SnSe2 (Fd-3m); PBE; volume: 28.2 Å³ per atom; vs expt.: SnSe2 (P-3m1): volume = 25.64 Å³/atom (diffraction)
Zr$_{2}$TaC$_{3}$ (#164); r²SCAN; volume: 12.4 Å³ per atom